First-principles data

Sc2(CN2)3 (R-3c), (11-20) surface by DFT-r2SCAN → surface energy 0.7 J/m2
monoclinic MoWY₂O₆ (No. 14) by r2SCAN+U → volume 12 Å³/atom
monoclinic W₄BaB₄ (No. 12) by DFT-r2SCAN → formation energy -0.2 eV/atom
tetragonal Al₃YGd₂Si₂O₁₀N₂ (No. 88) by DFT-HSE06 → computed band gap 4.6 eV
monoclinic Ti₂NiTe₄ (No. 13) by DFT-r2SCAN → shear modulus 36 GPa, Young's modulus 87 GPa
monoclinic WSnO₄ (No. 15) by DFT-HSE06 → computed least direct gap 3.49 eV, computed band gap with spin-orbit coupling 3.40 eV; vs experimental value: WSnO4 (β, P213): optical gap = 2.91 eV (powder, microcubes); WSnO4 (β, cubic, P213): band gap = 2.6 eV
monoclinic Zn₂Cd₂PSeSBr (No. 4) by DFT-HSE06 → computed band gap 2.2 eV
monoclinic TiSc₂N₃ (No. 12) by DFT-r2SCAN → density 4.69 g/cm³, energy above competing phases 4 meV/atom, cohesive energy 6.62 eV/atom, states at Fermi level 0.24 per eV per atom
trigonal Y₂Ca₆O₉ (No. 162) by DFT-HSE06 → computed band gap 5.5 eV
orthorhombic MoKO₃ (No. 65), (131) face by DFT-r2SCAN → surface energy 0.3 J/m2
tetragonal ReMo₂Si₆ (No. 139), (110) face, slab: large by DFT-r2SCAN → adsorption energy of H2O by r2SCAN -0.65 eV, adsorption energy of NH3 by r2SCAN -1.09 eV, adsorption energy of H2O less that of NH3 by r2SCAN 0.45 eV
Rb2BaSc9Hf6N18 (P-31m) by DFT-r2SCAN → formation energy -1.9 eV/atom
tetragonal Ti₄O₅ (No. 87) by DFT-PBEsol → formation energy -2.8 eV/atom
monoclinic ZnGe₂I₆ (No. 8) by DFT-r2SCAN → volume 38 Å³/atom
U3Zr2C5 (C2/m), neutral C vacancy by DFT-r2SCAN → change of the net moment by a vacancy 0.05 μB
monoclinic Hg₂Ba₂LiRbSe₂S₂F₂ (No. 12) by r2SCAN+rVV10 → volume 24 Å³/atom
monoclinic In₂Pb₂SrO₈ (No. 11) by DFT-r2SCAN → volume 15 Å³/atom
orthorhombic Sc₃CsTe₅ (No. 62) by r2SCAN+rVV10 → bulk modulus 31 GPa
monoclinic Sr₂Si₃O₈ (No. 14) by DFT-r2SCAN → density 3.43 g/cm³, energy above competing phases 40 meV/atom, cohesive energy 6.27 eV/atom
Sn12Ge11SeO48 (P2/m) by B3LYP → computed band gap 2.5 eV
trigonal CdLuAsSe (No. 156), neutral selenium vacancy (VSe) by r2SCAN+rVV10 → change of the net moment by a vacancy 0.00 μB
MgAgSb (F-43m) by r2SCAN+rVV10 → computed band gap 0.0 eV; vs experimental value: MgAgSb (I-4c2): band gap = 0.16 eV (estimate from experiment)
monoclinic WTi₆O₁₅ (No. 11) by DFT-HSE06 → computed least direct gap 3.40 eV, computed band gap with spin-orbit coupling 2.75 eV
hexagonal TaLiO₂ (No. 194) by G₀W₀@r2SCAN (with r2SCAN's spin-orbit coupling added) → computed least direct gap by G0W0 with spin-orbit coupling 2.62 eV, computed excess of the least direct gap over the band gap by G0W0 with spin-orbit coupling 0.00 eV
Ti7Pt6Cu3N3 (Pm-3m), (100) surface by DFT-r2SCAN → surface energy 1.9 J/m2
tetragonal AlZn₂Ag₃Li₂F₁₂ (No. 88) by a hybrid's calculation of manganese's light (HSE06 ΔSCF on r2SCAN+U's structure, scaled to measurement) → energy of Mn²⁺'s emission 2.15 eV
orthorhombic Ga₂SbAs (No. 26) by r2SCAN+rVV10 → computed least direct gap 0.34 eV; vs experimental value: GaAs0.5Sb0.5 (alloy, F-43m): band gap = 0.81 eV
monoclinic Y₂Cs₃I₉ (No. 15) by an estimate of Ce³⁺'s light (r2SCAN+U ΔSCF and a learned potential's force constants, scaled to measurement) → estimated energy of Ce³⁺'s 5d-4f emission 2.64 eV
orthorhombic Sn₈Pd₃₉Sc₇SiB (No. 44) by DFT-r2SCAN → density 9.51 g/cm³, energy above competing phases 72 meV/atom, cohesive energy 4.66 eV/atom, states at Fermi level 0.17 per eV per atom
orthorhombic MnTiGe (No. 62) by DFT-r2SCAN → shear modulus 81 GPa, Young's modulus 199 GPa
AgAu2Sc6Ga3O15 (P-6m2) by DFT-HSE06 → computed band gap 2.7 eV
SmNi4Sb2 (I4/mcm) by DFT-r2SCAN → shear modulus 38 GPa, Young's modulus 104 GPa